First-principles data

Crystal, Space group, Functional, Remark, ΔEf [eV/atom], lab value
BaScZn4, Pmmm, PET-OMat-S (machine-learned potential), -, -0.19, -
V2CGe, P63/mmc, BLYP, -, -0.47, -
ordered Mg0.75Hg0.25O, P-6m2, PBEsol, -, -2.00, -
SrNiCl6, R-3m, PBEsol, -, -1.20, -
NaNbS3, Amm2, RPA@r2SCAN, doubtful: it includes the strain energy of another functional's geometry, -1.02, -
MgCdGe2P4, I-4, LDA, -, -0.21, -
TaAg2In, P4mm, LDA, -, 0.10, -
Ca3WO6, C2/m, PBEsol, -, -2.86, "Ca3WO6 (P21/c): formation enthalpy -2930 kJ/mol (298 K, thermochemical tables)"
ordered Ga0.8Al0.2P0.2As0.8, R3m, LDA, -, -0.38, -
SrAlSn, P-6m2, r²SCAN, -, -0.50, -
CaPbSeO6, P312, HSE06, -, -1.21, -
Ag2HgSnS2Te2, Fmm2, PET-OMAD-S (machine-learned potential), -, -0.14, -
BaSr2Pb3S6, C2/m, PBEsol, -, -1.36, -
Sr2SeH2, P-3m1, MACE-MPA-0 (machine-learned potential), -, -1.18, -
MoAg8, I4/mmm, LDA, doubtful: it includes the strain energy of another functional's geometry, 0.38, -
LaInAl3, I4mm, PBEsol, -, -0.31, -
Mg3Zr4Al, P4/mmm, PBEsol, -, 0.00, -
Ir3PtGa4, P4/mmm, optB88-vdW, doubtful: it includes the strain energy of another functional's geometry, -0.32, -
CaCuTeF, P4/nmm, PBEsol+SOC, -, -1.86, -
Rb2Zn2OS2, C2/m, MACE-MPA-0 (machine-learned potential), -, -1.17, -
Zr4Si2CN, P-3m1, HSE06, doubtful: it includes the strain energy of another functional's geometry, -1.05, -
LiSr2CuBi2, P-6m2, LDA, doubtful: it includes the strain energy of another functional's geometry, -0.71, -
ordered Mg0.375Zn0.625O, P3m1, r²SCAN, -, -2.09, -
Al4BAs5, R3m, PET-OMAD-S (machine-learned potential), -, -0.22, -
BiAsS3, Pmn21, r2SCAN+D3(BJ)-ATM, -, -0.30, -
BeCdGeSO3, P1, HSE06, -, -1.62, -
Rb2GeF4Br2, I4/mmm, SevenNet-0 (machine-learned potential), -, -2.20, -
Ta2ZrWC2, P3m1, PBEsol, -, -0.52, -
YZnAsO, P4/nmm, r²SCAN, -, -2.05, -
Au3PS4, Pmn21, optB88-vdW, doubtful: it includes the strain energy of another functional's geometry, -0.06, -
CsNbS2, P-6m2, WC, doubtful: it includes the strain energy of another functional's geometry, -1.34, -
Sr2Y2LiAgSe6, Amm2, PBEsol, -, -1.68, -